Calculated properties

compound, symmetry, experiment, method, volume per atom [Å³ per atom]
berthierite (FeSb2S4), -, volume 21.65 Å³/atom (diffraction), RPBE, 26.7
Zn2PN3, "Cmc21, orthorhombic", -, rVV10, 10.9
barium yttrium gallium telluride (Ba2YGaTe5), "Cmc21, orthorhombic", "volume 34.73 Å³/atom (153 K, diffraction)", vdW-DF-cx, 34.4
EuZn2P2, P-3m1, -, vdW-DF-cx, 19.1
VCo3, P63/mmc, VCo3 (P6/mmm): volume 11.21 Å³/atom (diffraction), HSEsol, 11.8
corundum-type Co4Nb2O9, -, volume 10.96 Å³/atom (diffraction), r2SCAN+rVV10, 10.7
hexagonal YAlO3, "P63/mmc, hexagonal", volume 12.34 Å³/atom (diffraction), SCAN, 11.7
Tl2Cd2(SO4)3, P213, "volume 14.89 Å³/atom (295 K, diffraction)", optB86b-vdW, 14.6
Ni2B, I4/mcm, volume 8.82 Å³/atom (diffraction), PBE, 8.8
chalcopyrite CuGaS2, "I-42d, tetragonal", volume 18.75 Å³/atom (diffraction), revTPSS, 18.8
tin fluoride (SnF4), "I4/mmm, tetragonal", volume 13.01 Å³/atom (diffraction), PBEsol, 13.8
praseodymium iron phosphide (PrFe4P12), "Im-3, cubic", volume 14.03 Å³/atom (diffraction), LDA, 13.4